## Cd$_{2}$HgMnS$_{4}$ (cadmium mercury manganese sulfide) [R3m]
TM results
remark: not the ground state
largest spin moment on one atom: 4.322 μB

## BaMnSO [P21/m], +1% biaxial strain in the (010) plane
r2SCAN+rVV10 results
largest spin moment on one atom: 3.872 μB
energy relative to the unstrained cell: 1.950 meV/atom
mean in-plane stress, positive in tension: 1.536 GPa

## ordered MgScMo$_{0.5}$W$_{0.5}$O$_{4}$ [C2/m]
r2SCAN+D3(BJ)-ATM results
remark: not the ground state
largest spin moment on one atom: 1.613 μB

## BaNi [P63/mmc], on the lattice of BaPt
r2SCAN results
largest spin moment on one atom: 0.000 μB

## Ruddlesden-Popper Sr$_{2}$MnO$_{4}$, under biaxial strain of +1.2% in the (100) plane
HSE06 results
remark: not the ground state
largest spin moment on one atom: 2.663 μB
energy relative to the unstrained cell: 3.216 meV/atom
mean in-plane stress, positive in tension: 3.295 GPa
experiment: unstrained Sr2MnO4 (K2NiF4 type, I4/mmm): ordered moment = 2.42 μB (for Mn, along c, neutron diffraction)

## CuNiO$_{2}$ (copper nickel oxide) [C2/m]
HSE06 results
remark: doubtful: it relaxed to a cell whose proportions differ from the given one's by over 8%
largest spin moment on one atom: 0.936 μB

## Li3CeBi2 [P-3m1, trigonal]
HSE06 results
largest spin moment on one atom: 1.012 μB

## Cu$_{2}$MoBr$_{6}$ (copper molybdenum bromide) [R$\bar{3}$], under biaxial strain of -2.4% in the (0001) plane
HSEsol results
largest spin moment on one atom: 1.711 μB

## NiGa2S4 [C2/m]
OFR2 results
largest spin moment on one atom: 1.272 μB

## Mg$_{3}$CoMn$_{6}$O$_{16}$ (magnesium cobalt manganese oxide) [P3m1]
HSE06 results
remark: not the ground state
largest spin moment on one atom: 2.743 μB

## RbCrS$_{2}$ (rubidium chromium sulfide) [R3m]
MS-B86bl results
largest spin moment on one atom: 3.049 μB

## Lu3MoO6 [R-3], on the lattice of Y3MoO6
PBEsol results
largest spin moment on one atom: 1.680 μB

## AlB2-type MnB$_{2}$ [P6/mmm], +3.38% [0001]/[11$\bar{2}$0] shear strain
PBEsol results
remark: doubtful: the result may have an error that comes from the set-up or the analysis
largest spin moment on one atom: 2.118 μB
experiment: unstrained MnB2 (P6/mmm): ordered moment = 2.6 μB (powder, for Mn, neutron diffraction)

## Cd$_{2}$MnI$_{5}$Cl [Cm], +3% strain along the [100] axis, no transverse cell relaxation
r2SCAN+rVV10 results
largest spin moment on one atom: 4.538 μB
energy relative to the unstrained cell: 4.350 meV/atom
uniaxial stress, positive in tension: 1.311 GPa

## TiV$_{2}$MoO$_{6}$ (titanium vanadium molybdenum oxide) [R3]
AM05 results
largest spin moment on one atom: 1.659 μB

## PbFCl-type GdOCl
PBEsol results
largest spin moment on one atom: 6.773 μB

## Cu$_{2}$CrInO$_{4}$ (copper chromium indium oxide) [C2/m]
PBEsol+U results
remark: not the ground state
largest spin moment on one atom: 2.782 μB

## Sr$_{2}$RuAlO$_{6}$ (strontium ruthenium aluminum oxide) [Fm$\bar{3}$m], under biaxial strain of +1.5% in the (001) plane
r2SCAN results
remark: not the ground state
largest spin moment on one atom: 1.705 μB
energy relative to the unstrained cell: 5.306 meV/atom
mean in-plane stress, positive in tension: 4.812 GPa

## InCrO$_{2}$ (indium chromium oxide) [R$\bar{3}$m], under biaxial strain of +1.5% in the (11$\bar{2}$0) plane
HSE06 results
largest spin moment on one atom: 2.645 μB
energy relative to the unstrained cell: 6.619 meV/atom
mean in-plane stress, positive in tension: 5.441 GPa

## orthorhombic CuGeO$_{3}$ [Pmma], under biaxial strain of -0.5% in the (001) plane
PBEsol+SOC results
remark: not the ground state
largest spin moment on one atom: 0.612 μB
largest orbital moment on one atom, in size: 0.056 μB

## KCrO$_{2}$ (potassium chromium oxide) [Cmcm]
DD-r2SCANH results
largest spin moment on one atom: 2.629 μB

## Ag2FeSiS4 [Fmm2]
rev-vdW-DF2 results
largest spin moment on one atom: 3.059 μB

## Mg$_{2}$NiO$_{3}$ (magnesium nickel oxide) [Immm], -0.5% axial strain in the [100] direction
r2SCAN+rVV10 results
largest spin moment on one atom: 1.634 μB
energy relative to the unstrained cell: 0.230 meV/atom
uniaxial stress, positive in tension: -1.617 GPa

## Tl2MnSnSe4 [I-42m]
LDA results
largest spin moment on one atom: 4.325 μB